DFT results

We ran r2SCAN meta-GGA on KTaO3 (Pm-3m) (+1.8% shear strain between [001] and [110]) and found that its strain energy Es is 1.384 meV per atom and its shear stress τ is 1.938 GPa.

We ran optB88-vdW on trigonal Ga3AlN2As2 (P3m1) and found that its density of states within about 0.2 eV of the Fermi energy is 0.131 states/eV per atom.

When tetragonal BaMoO4 (-1.5% biaxial strain in the (001) plane) is calculated with r2SCAN meta-GGA, the static dielectric constant κ is 9.5. Experimentally, unstrained BaMoO4 (I41/a) has a static permittivity of 8.6 (polycrystal, microwave dielectric measurement).

We ran optPBE-vdW on tetragonal PtTiCuAl (P42/mmc) and found that its density of states within about 0.2 eV of the Fermi energy is 0.562 states/eV per atom, its spin polarization near the Fermi level is 36.15 % and its largest local magnetic moment (spin contribution) is 0.504 μ_B.

We ran HISS on orthorhombic Hg2Be3S2Te3 (Imm2) and found that its calculated min. direct gap is 1.185 eV.

When monoclinic YAlN2 (C2/m) is calculated with DFT (PBEsol), the average volume per atom is 13.8 Å³ per atom.

We ran r2SCAN meta-GGA on orthorhombic Y2Au2Al (Cmmm) and found that its average volume per atom is 22.5 Å³ per atom.

We ran PET-MAD-S 1.6 (machine-learned potential) on trigonal Ga5AlP4As2 (P3m1) and found that its average volume per atom is 21.3 Å³ per atom.

When tetradymite (Bi2Te2S) (R-3m) is calculated with rVV10, the average volume per atom is 32.8 Å³ per atom. Measurements on Bi2Te2S (R-3m) find a volume of 32.48 Å³/atom (diffraction).

We ran DFT (PBEsol) on chalcopyrite ZnSiAs2 (at 6 GPa) and found that its lowest ω_opt(Γ) (< 0 if imaginary) is 60.52 cm^-1, its mean phonon thermal conductivity κph at a temperature of 300 K is 19.90 W/mK, its phonon thermal conductivity κph in the plane normal to c at 300 K is 20.21 W/mK, its phonon thermal conductivity along the c-axis at 300 K is 19.28 W/mK and its average κL at 300 K (isotopically pure) is 20.43 W/mK. In experiments on ZnSiAs2 (I-42d) at ambient pressure, the thermal conductivity is 0.14 W/(cm K) (300 K).

When orthorhombic Ti2TaC3 (Immm) is calculated with HSE06 hybrid DFT, the enthalpy of formation is -1.00 eV/atom.

When NbMo3 (P42/mmc) is calculated with DFT (PBEsol) (remark: without LO-TO splitting), the highest phonon wavenumber at q = 0 (without LO–TO splitting) is 290 cm^-1.

We ran r2SCAN+rVV10 on monoclinic V3S5Se (Cm) and found that its enthalpy of formation is -1.05 eV/atom.

When hexagonal Ag3Al5 (P-6m2) is calculated with DFT (PBEsol), the electrical resistivity at 300 K is 10.5 μΩ·cm.

When orthorhombic Gd2MnCo2 (Immm) is calculated with DFT (PBEsol) (remark: not the ground state), the net spin moment is 3.39 μ_B/atom.

We ran PET-OMat-S (machine-learned potential) on cubic CoMn7 (Fm-3m) (on the lattice of CoNi7) (remark: without LO-TO splitting) and found that its highest phonon wavenumber at q = 0 (without LO–TO splitting) is 283 cm^-1.

We ran MACE-MPA-0 (machine-learned potential) on tetragonal Au2AgZn (P4/mmm) and found that its C44 is 43.07 GPa, its Poisson's ratio from the Hill-averaged bulk and shear moduli is 0.412, its isotropic aggregate VP is 3.080 km/s, its shear sound speed (polycrystalline) is 1.193 km/s and its θD^el is 156.2 K.

We ran PET-OMat-S (machine-learned potential) on orthorhombic LaIrRh (Imma) (remark: without LO-TO splitting) and found that its highest phonon wavenumber at q = 0 (without LO–TO splitting) is 209 cm^-1.

When tetragonal Ti3W2Al (P4/mmm) is calculated with HISS, the calculated E_gap is 0.00 eV.

When monoclinic BaAu2Bi2 (P21/m) (on the lattice of BaAu2Sb2) is calculated with PET-OMat-S (machine-learned potential) (remark: without LO-TO splitting), the highest phonon wavenumber at q = 0 (without LO–TO splitting) is 139 cm^-1.

When trigonal AuCuAg (P3m1) is calculated with r2SCAN meta-GGA, the density ρ is 13.03 g/cc, the average distance from each atom to its closest neighbor is 2.657 Å, the a-axis lattice constant is 4.420 Å, the length of lattice vector c is 2.775 Å and the mean Ag-site bond distance (CN = 11) is 2.834 Å.

When cubic ordered W0.375Mo0.625 (Im-3m) is calculated with PET-OMAD-S (machine-learned potential), the enthalpy of formation is 0.00 eV/atom.

When monoclinic Cd2Sn2P3Sb (C2) is calculated with TASK, the hole effective mass mh* harmonically averaged over directions is 0.165 mₑ.

When orthorhombic GeSSe (I212121) is calculated with r2SCAN meta-GGA (remark: doubtful), the hole effective mass mh* harmonically averaged over directions is 1.313 mₑ.

When monoclinic SrTiP2O8 (C2/m) is calculated with SOGGA (remark: doubtful: it includes the strain energy of another functional's geometry), the enthalpy of formation is -2.78 eV/atom.

When NiAs-type TiAs (P63/mmc) (at 2 GPa) is calculated with r2SCAN meta-GGA, the a-axis lattice constant is 3.649 Å, the length of lattice vector c is 6.017 Å, the density ρ is 5.876 g/cc, the average distance from each atom to its closest neighbor is 2.589 Å, the min. As–1NN distance is 2.589 Å and the longest As bond length in the first coordination shell is 2.589 Å. In experiments on TiAs (β, NiAs type, P63/mmc) at ambient pressure, a = 3.64, c = 6.15 Å.

When orthorhombic InGaAlP3 (Imm2) is calculated with DFT-LDA, the average volume per atom is 21.4 Å³ per atom.

We ran HISS on orthorhombic MgRuAl (Pmmm) and found that its average volume per atom is 18.1 Å³ per atom.

We ran DFT-LDA on tetragonal Sn2PbC (I-42d) and found that its enthalpy of formation is 0.69 eV/atom.

We ran SCAN+rVV10 on Ruddlesden-Popper Sr2TiO4 (I4/mmm) (+1% biaxial strain in the (110) plane) and found that its average volume per atom is 13.7 Å³ per atom. As measured, unstrained Sr2TiO4 (I4/mmm) has a volume of 13.58 Å³/atom (diffraction).

We ran HSE06 hybrid DFT on monoclinic Hf4NbWAl6 (C2/m) and found that its bulk elastic modulus is 132 GPa.

When Au2AsPO8 (C2) (+1.2% uniaxial strain along [010]) is calculated with DFT (PBEsol), the lowest ω_opt(Γ) (< 0 if imaginary) is 87.60 cm^-1, the average high-frequency dielectric constant is 4.140 and the direction-averaged n(0) is 2.035.